Task: estimate the EAM (force field) result for Ti4W [P21/m, no. 11].
Answer: cell volume per atom 17.4 Å³ per atom

Q: What does WC give for the (001) surface of Ta [Im-3m] (14.8 Å film)?
A: The theoretical bandgap energy is 0.00 eV.
Experimentally, bulk Ta (Im-3m) has a band gap of 0 eV (a metal, no gap).

Q: What does HSE06 give for a 2D form of PbGeI4 [C2/m, no. 12] (1L) (remark: doubtful)?
A: The orientationally averaged effective hole mass (harmonic average) is 0.926 mₑ.

Task: estimate the PBEsol result for Ca2AuGa [Fm-3m, no. 225].
Answer: cell volume per atom 23.1 Å³ per atom

Task: estimate the vdW-DF-cx result for a bismuth dopant on a titanium site (site 2 of 2) in La4Ti3O12 [R-3, no. 148] (1/6 substitution).
Answer: total spin magnetic moment of the cell 1 Bohr magnetons and maximum atom-resolved spin moment 0.173 Bohr magnetons

Task: estimate the PBEsol result for an arsenic dopant on a bismuth site in SrBiNO5 [P1, no. 1] (1/4 substitution) (remark: doubtful: it relaxed to a cell whose proportions differ from the given one's by over 8%).
Answer: substitutional energy 0.26 eV

Q: What does rev-vdW-DF2 give for the neutral germanium vacancy (site 5 of 5) in Si6CGe5 [Pm, no. 6] (24-atom cell, chemical potentials of the pure elements)?
A: The ΔE_f is 1.91 eV.

Q: What does HLE17 give for an indium dopant on a cadmium site (next to 3 S and 1 Te) in Cd3S2Te [Cm, no. 8] (1/15 substitution)?
A: The theoretical maximum gap around the Fermi energy is 1.040 eV and the theoretical energy of the lowest unoccupied state relative to the highest occupied state is 0.000 eV.

Q: What does HSE06 give for Cu2In2SiGeSe8 [C2]?
A: The average distance between Si and its 4 nearest neighbours is 2.283 Å and the average distance between Ge and its 4 nearest neighbours is 2.367 Å.

Q: What does PBEsol give for a neutral rhodium antisite on the nickel site (site 3 of 3) in Fe4RhNi3 [Pmma, no. 51] (32-atom supercell)?
A: The electronic DOS in a window of about ±0.4 eV centered on the Fermi energy is 1.199 states/eV per atom, the spin polarisation in the vicinity of the Fermi level is -2.17 %, the total spin magnetic moment of the cell is 48.71 Bohr magnetons and the maximum atom-resolved spin moment is 2.592 Bohr magnetons.

Task: estimate the r2SCAN result for a nickel dopant on a gold site in Y2Rh3Au [R-3m, no. 166] (1/4 substitution).
Answer: substitutional energy 0.17 eV

Q: What does PBEsol give for the (110) facet of BaCaAu2 [Fm-3m, no. 225] (10.7 Å thick) (remark: doubtful)?
A: The electronic DOS in a window of about ±0.2 eV centered on the Fermi energy is 0.669 states/eV per atom.

Task: estimate the PBEsol result for the (100) surface of AgZnPS4 [I-4] (5.7 Å film).
Answer: electron affinity (EA) 3.70 eV

Task: estimate the PBEsol result for HfZr4Co5 [P4/mmm, no. 123] (remark: doubtful).
Answer: maximum atom-resolved spin moment 0.737 Bohr magnetons

Q: What does PBEsol give for Gd2Pd4SiGe3 [Amm2, no. 38]?
A: The ΔH_f is -0.90 eV atom⁻¹.

Task: estimate the r2SCAN result for Ru2Ge [Pnma].
Answer: ΔH_f -0.09 eV atom⁻¹

Task: estimate the HSE06 result for the (010) facet of YHfNi2Al4 [Amm2, no. 38] (8.1 Å thick).
Answer: theoretical bandgap energy 0.00 eV

Task: estimate the PBEsol result for a manganese dopant on a magnesium site in CsCl-type MgTb (dopant: Mn, 25%).
Answer: unit-cell edge length a 3.674 Å, average of the 8 shortest interatomic distances from the doping site 3.182 Å and relative change in volume per atom -6.976 %

Task: estimate the r2SCAN result for a sodium dopant on an indium site in cubic indium nitride (1/16 substitution).
Answer: substitutional energy 3.51 eV

Task: estimate the PBEsol result for the (10-10) facet of LaNiIn [P-62m, no. 189] (6.4 Å thick).
Answer: electronic DOS in a window of about ±0.2 eV centered on the Fermi energy 0.836 states/eV per atom

Q: What does r2SCAN+D3(BJ) give for a neutral selenium antisite on the gallium site (site 1 of 4) in Ga4TeSe3 [P21/m, no. 11] (32-atom supercell)?
A: The theoretical maximum gap around the Fermi energy is 0.695 eV and the theoretical energy of the lowest unoccupied state relative to the highest occupied state is 0.343 eV.

Q: What does PBEsol give for a tungsten dopant on a molybdenum site in Mo2Ru3Ni [P-6m2, no. 187] (dopant: W, 12.5%)?
A: The electronic DOS in a window of about ±0.4 eV centered on the Fermi energy is 1.159 states/eV per atom, the spin polarisation in the vicinity of the Fermi level is -5.01 % and the maximum atom-resolved spin moment is 0.247 Bohr magnetons.

Task: estimate the HSE06 result for Pd5Au2Zn2 [C2/m, no. 12].
Answer: electronic DOS in a window of about ±0.4 eV centered on the Fermi energy 0.300 states/eV per atom

Task: estimate the HSE06 result for SrCa5O6 [C2/m].
Answer: theoretical direct band gap 5.480 eV

Q: What does PBEsol give for Zr2Ni2P3 [P-1, no. 2]?
A: The electronic DOS in a window of about ±0.4 eV centered on the Fermi energy is 0.444 states/eV per atom.

Task: estimate the PBEsol result for a niobium dopant on a zirconium site in Hf2ZrC3 [P-3m1, no. 164] (dopant: Nb, 25%).
Answer: electronic DOS in a window of about ±0.4 eV centered on the Fermi energy 0.188 states/eV per atom

Q: What does LDA give for Y2Ir3Rh [R-3m, no. 166]?
A: The electronic DOS in a window of about ±0.4 eV centered on the Fermi energy is 0.705 states/eV per atom.

Q: What does MS0 give for NbAsO5 (niobium oxide arsenate) [P4/n, no. 85]?
A: The theoretical bandgap energy is 3.87 eV.

Task: estimate the r2SCAN+D3(BJ)-ATM result for the (110) surface of Y3Zn2Al3 [Cmcm] (8.1 Å film).
Answer: electronic DOS in a window of about ±0.2 eV centered on the Fermi energy 0.720 states/eV per atom

Q: What does rev-vdW-DF2 give for InGaSe2 [C2/m]?
A: The electron effective mass m* is 0.07 mₑ.

Task: estimate the HSE12 result for a 2D form of ThOI2 [R3m, no. 160] (1L).
Answer: electron affinity (EA) 3.76 eV

Q: What does HSE06 give for the (110) facet of Rh3NiGa2 [P4/mmm, no. 123] (6.3 Å thick)?
A: The theoretical bandgap energy is 0.00 eV.